Calculated properties

1. GaSe:Zn ([Zn] = 10^17.85 cm⁻³, growth temperature 850 °C, anion share 0.8): our DFT code (r2SCAN) log10 of the holes per cm³ 17.19, log10 of the compensating charge per cm³ 14.47, supersaturation -0.288 eV
2. Te4Ti4Zr [I4/m]: r2SCAN net magnetic moment 0.00 μB per atom
3. OV⁰ in strained 3C-SiC with ε = (+0.8%, +0.8%, 0%): our DFT code (r2SCAN) zero-phonon line 1.377 eV, Stark dipole along z -1.62 D
4. zinc-doped GaAs with a dopant concentration of 10^19.25 cm⁻³, annealed at 475 °C after growth at 875 °C, an anion share of 0.5 and a hydrogen partial pressure of 10^−1 bar: VASP (PBEsol) log10 of the holes per cm³ 19.25, log10 of the compensating charge per cm³ 14.31, log10 of the solubility per cm³ 20.70, supersaturation -0.753 eV
5. Bi2LaLi3 [P-3m1]: HSE06+D3 volume 22.3 Å³ per atom [observed: volume 24.06 Å³/atom (200 K, diffraction)]
6. tetragonal scheelite BiO4V, element: O, temperature: 1200, vacancies: 2: PET-MAD corrected by r2SCAN, by classical dynamics (remark: an upper limit) log10 of O's tracer diffusion coefficient (or its upper limit) at 1200 K with 2% of its sites empty, in dynamics under a potential corrected by DFT -7.15 cm²/s
7. F4InLi [Pbcn]: r2SCAN+rVV10 density-of-states mass of the electrons 0.58 mₑ, electron mass in the lightest direction 0.57 mₑ, electron mass in the heaviest direction 0.60 mₑ, electrons' distance to the next band at their edge 0.99 eV, density-of-states mass of the holes 10.72 mₑ, hole mass in the lightest direction 4.15 mₑ
8. Al12Pd [Cmmm], compare: mixture: LDA volume in LDA 16.10 Å³ per atom, formation energy in LDA -0.128 eV per atom